Simulation summary

| compound | space group | case | experiment | method | result |
|---|---|---|---|---|---|
| Li6NiB4O10 | P-1 | - | - | PBE+U | unit-cell parameter a 3.273 Å; b-axis lattice constant 6.690 Å; c lattice constant 9.309 Å |
| Mn5NiSnGe | Amm2 | - | - | GGA-PBE | unit-cell parameter a 4.208 Å; b-axis lattice constant 5.331 Å; c lattice constant 9.214 Å; crystal density 8.430 g/cm³; mean nearest-neighbor separation 2.506 Å |
| HfMoCN | P3m1 | (0001)-plane biaxial strain: -1.2% | - | r²SCAN | unit-cell parameter a 3.079 Å; c lattice constant 5.560 Å; crystal density 10.93 g/cm³; mean nearest-neighbor separation 2.192 Å; shortest center-to-vertex distance in the N coordination polyhedron 2.210 Å; longest N–neighbour distance in the first coordination sphere 2.327 Å |
| Hf4SnGeSi2O16 | P-4m2 | uniaxial strain ε = +1.6% along [001] | - | GGA-PBEsol | unit-cell parameter a 6.611 Å; c lattice constant 6.340 Å; crystal density 7.296 g/cm³; mean nearest-neighbor separation 1.800 Å; shortest center-to-vertex distance in the O coordination polyhedron 1.645 Å; longest O–neighbour distance in the first coordination sphere 2.414 Å |
| β-quartz silicon(IV) oxide | - | (0001)-plane biaxial strain: +1% | unstrained SiO2 (high quartz (hexagonal, called α in source), P6222): density 2.533 g/cm³ (high-temperature form); unstrained SiO2 (β-quartz (high temperature), P6222): a = 4.999, c = 5.457 Å (high-temperature phase) | GGA-PBEsol | unit-cell parameter a 5.134 Å; c lattice constant 5.495 Å; crystal density 2.386 g/cm³; mean nearest-neighbor separation 1.619 Å; shortest center-to-vertex distance in the Si coordination polyhedron 1.619 Å; longest Si–neighbour distance in the first coordination sphere 1.619 Å |
| zinc(II) iodide (ZnI2) | - | 2D form | - | r²SCAN | unit-cell parameter a 4.175 Å; mean nearest-neighbor separation 2.631 Å; separation of the outermost nuclei along the surface normal 3.204 Å |
| Cu2Sb-type manganese aluminum germanide | - | uniaxial strain ε = -1% along [001] | unstrained MnAlGe (P4/nmm): a = 3.914 Å; unstrained MnAlGe (tetragonal, P4/nmm): density 5.65 g/cm³ | GGA-PBEsol | unit-cell parameter a 3.858 Å; c lattice constant 5.770 Å; crystal density 5.976 g/cm³; mean nearest-neighbor separation 2.496 Å; shortest center-to-vertex distance in the Al coordination polyhedron 2.503 Å; longest Al–neighbour distance in the first coordination sphere 2.730 Å |
| Ir2PtNiSi4 | Pm | - | - | GGA-PBEsol | unit-cell parameter a 5.318 Å; b-axis lattice constant 3.492 Å; c lattice constant 5.984 Å; crystal density 11.22 g/cm³; mean nearest-neighbor separation 2.379 Å; lattice parameter β (conventional cell) 90.34 degrees |
| Mn2ReCSn | P4/mmm | (001)-plane biaxial strain: +0.5% | - | GGA-PBEsol | unit-cell parameter a 3.919 Å; c lattice constant 4.072 Å; crystal density 11.33 g/cm³; mean nearest-neighbor separation 2.137 Å; shortest center-to-vertex distance in the Mn coordination polyhedron 1.960 Å; longest Mn–neighbour distance in the first coordination sphere 1.960 Å |
| MnVAsP | P3m1 | at 4.5 gigapascals | - | GGA-PBEsol | unit-cell parameter a 3.149 Å; c lattice constant 6.109 Å; crystal density 6.701 g/cm³; mean nearest-neighbor separation 2.328 Å; shortest center-to-vertex distance in the V coordination polyhedron 2.369 Å; longest V–neighbour distance in the first coordination sphere 2.465 Å |
| B2 ruthenium monoaluminide | - | uniaxial strain ε = +2% along [111] | unstrained RuAl (Pm-3m): a = 2.992 Å (quoted from Fleischer et al.); unstrained RuAl (B2, Pm-3m): density 7.95 g/cm³ | GGA-PBE | unit-cell parameter a 3.013 Å; crystal density 7.774 g/cm³; mean nearest-neighbor separation 2.595 Å; shortest center-to-vertex distance in the Ru coordination polyhedron 2.595 Å; longest Ru–neighbour distance in the first coordination sphere 2.653 Å; strain averaged over the two transverse directions -0.486 % |
| Fe2CoPtNi4 | Pmmm | - | - | GGA-PBEsol | unit-cell parameter a 3.559 Å; b-axis lattice constant 3.594 Å; c lattice constant 7.039 Å; crystal density 11.07 g/cm³; mean nearest-neighbor separation 2.465 Å; shortest center-to-vertex distance in the Pt coordination polyhedron 2.529 Å |
| CaCd2P2 | P-3m1 | +1.6% uniaxial strain along [11-20] | unstrained CaCd2P2 (CaAl2Si2 type, P-3m1): a = 4.277, c = 7.031 Å (X-ray diffraction), density 4.87 g/cm³ (X-ray density, X-ray diffraction) | GGA-PBEsol | unit-cell parameter a 4.255 Å; c lattice constant 6.903 Å; crystal density 4.964 g/cm³; mean nearest-neighbor separation 2.671 Å; shortest center-to-vertex distance in the Cd coordination polyhedron 2.602 Å; longest Cd–neighbour distance in the first coordination sphere 3.131 Å |
| PbBr2 | Cmce | +1% biaxial strain in the (001) plane | unstrained PbBr2 (orthorhombic, Pnma): density 6.69 g/cm³ (298 K) | r2SCAN+rVV10 | unit-cell parameter a 4.503 Å; b-axis lattice constant 7.601 Å; c lattice constant 12.75 Å; crystal density 5.588 g/cm³; mean nearest-neighbor separation 3.043 Å; shortest center-to-vertex distance in the Br coordination polyhedron 3.043 Å |
| MoSSe | P-3m1 | uniaxial strain ε = +1.5% along [0001] | - | PBE+D3(BJ) | unit-cell parameter a 3.210 Å; c lattice constant 12.60 Å; crystal density 6.116 g/cm³; mean nearest-neighbor separation 2.445 Å; shortest center-to-vertex distance in the Mo coordination polyhedron 2.406 Å; longest Mo–neighbour distance in the first coordination sphere 2.524 Å |
| SrCaAsI | Pmm2 | -0.5% biaxial strain in the (001) plane | - | r²SCAN | unit-cell parameter a 4.861 Å; b-axis lattice constant 4.954 Å; c lattice constant 7.403 Å; crystal density 3.070 g/cm³; mean nearest-neighbor separation 2.943 Å; shortest center-to-vertex distance in the Ca coordination polyhedron 2.789 Å |
| V4Ni2O9F3 | Amm2 | - | - | PBE+U | unit-cell parameter a 9.172 Å; b-axis lattice constant 6.200 Å; c lattice constant 6.932 Å |
| Mo2SSeTe2 | P3m1 | - | - | r2SCAN+rVV10 | unit-cell parameter a 3.384 Å; c lattice constant 13.49 Å; crystal density 6.928 g/cm³; mean nearest-neighbor separation 2.591 Å; shortest center-to-vertex distance in the Se coordination polyhedron 2.557 Å; longest Se–neighbour distance in the first coordination sphere 2.557 Å |
| LaNiInGa | Cmmm | - | - | GGA-PBEsol | unit-cell parameter a 4.316 Å; b-axis lattice constant 17.95 Å; c lattice constant 4.349 Å; crystal density 7.536 g/cm³; mean nearest-neighbor separation 2.637 Å |
| SrCa2Cr2O7 | Cmcm | - | - | PBE+U | unit-cell parameter a 19.20 Å; b-axis lattice constant 5.521 Å; c lattice constant 5.433 Å |
| RbK2Mn2F7 | I4/mmm | - | - | PBE+U | unit-cell parameter a 4.279 Å; c lattice constant 21.99 Å |
| VMo2N3 | P-6m2 | - | - | GGA-PBEsol | unit-cell parameter a 2.799 Å; c lattice constant 16.56 Å; crystal density 8.424 g/cm³; mean nearest-neighbor separation 2.111 Å; shortest center-to-vertex distance in the Mo coordination polyhedron 2.145 Å; longest Mo–neighbour distance in the first coordination sphere 2.168 Å |
| Sr2MnFe2O6 | C2/m | - | - | PBE+U | unit-cell parameter a 9.725 Å; b-axis lattice constant 5.925 Å; c lattice constant 6.201 Å; lattice parameter β (conventional cell) 118.9 degrees |
| SnHfSiO6 | P2 | uniaxial strain ε = -1% along [010] | - | GGA-PBEsol | unit-cell parameter a 5.623 Å; b-axis lattice constant 6.247 Å; c lattice constant 5.729 Å; crystal density 3.893 g/cm³; mean nearest-neighbor separation 1.760 Å; shortest center-to-vertex distance in the Si coordination polyhedron 1.625 Å |
| LaNdH6 | R-3m | (0001)-plane biaxial strain: -0.75% | - | DFT-LDA | unit-cell parameter a 3.761 Å; c lattice constant 18.62 Å; crystal density 6.316 g/cm³; mean nearest-neighbor separation 2.278 Å; shortest center-to-vertex distance in the La coordination polyhedron 2.327 Å; longest La–neighbour distance in the first coordination sphere 2.361 Å |
| Nb6V3Ni3C2 | Imm2 | - | - | GGA-PBE | unit-cell parameter a 8.173 Å; b-axis lattice constant 8.201 Å; c lattice constant 11.60 Å |
| Cs2Pt3S2Se2 | Fmm2 | +1.5% uniaxial strain along [100] | - | GGA-PBEsol | unit-cell parameter a 6.606 Å; b-axis lattice constant 11.01 Å; c lattice constant 13.65 Å; crystal density 7.177 g/cm³; mean nearest-neighbor separation 2.668 Å; shortest center-to-vertex distance in the Pt coordination polyhedron 2.342 Å |
| germanium(II) sulfide (GeS) | R3m | (0001)-plane biaxial strain: -1% | unstrained GeS (amorphous): density 3.31 g/cm³ (red-brown form, specific gravity) | rev-vdW-DF2 | unit-cell parameter a 3.760 Å; c lattice constant 9.953 Å; crystal density 4.280 g/cm³; mean nearest-neighbor separation 2.543 Å; shortest center-to-vertex distance in the Ge coordination polyhedron 2.543 Å; longest Ge–neighbour distance in the first coordination sphere 2.543 Å |
| Hg2STe | R3m | uniaxial strain ε = -0.75% along [11-20] | - | DFT-LDA | unit-cell parameter a 4.333 Å; c lattice constant 21.35 Å; crystal density 8.097 g/cm³; mean nearest-neighbor separation 2.582 Å; shortest center-to-vertex distance in the Hg coordination polyhedron 2.501 Å; longest Hg–neighbour distance in the first coordination sphere 2.775 Å |
| hcp rhenium | - | (0001)-plane biaxial strain: -0.75% | unstrained Re (hcp, P63/mmc): a = 2.76, c = 4.46 Å (298 K); unstrained Re (hex, P63/mmc): density 21 g/cm³ | GGA-PBEsol | unit-cell parameter a 2.730 Å; c lattice constant 4.464 Å; crystal density 21.46 g/cm³; mean nearest-neighbor separation 2.730 Å; shortest center-to-vertex distance in the Re coordination polyhedron 2.730 Å; longest Re–neighbour distance in the first coordination sphere 2.732 Å |
| L10 NiFe | P4/mmm | - | a = 2.533, c = 3.582 Å (tetrataenite, tetraauricupride type, primitive tetragonal cell, Z=1); NiFe (tetrataenite, P4/mmm): density 8.28 g/cm³ | GGA-PBE | unit-cell parameter a 2.513 Å; c lattice constant 3.583 Å; crystal density 8.409 g/cm³; mean nearest-neighbor separation 2.513 Å |
| trigonal GST147 | - | uniaxial strain ε = -1% along [0001] | unstrained GeSb4Te7 (hexagonal, P-3m1): a = 4.21, c = 23.65 Å; unstrained GeSb4Te7 (trigonal, P-3m1): density 6.503 g/cm³ (calculated from lattice parameters) | rev-vdW-DF2 | unit-cell parameter a 4.321 Å; c lattice constant 23.39 Å; crystal density 6.379 g/cm³; mean nearest-neighbor separation 3.034 Å; shortest center-to-vertex distance in the Sb coordination polyhedron 3.026 Å; longest Sb–neighbour distance in the first coordination sphere 3.191 Å |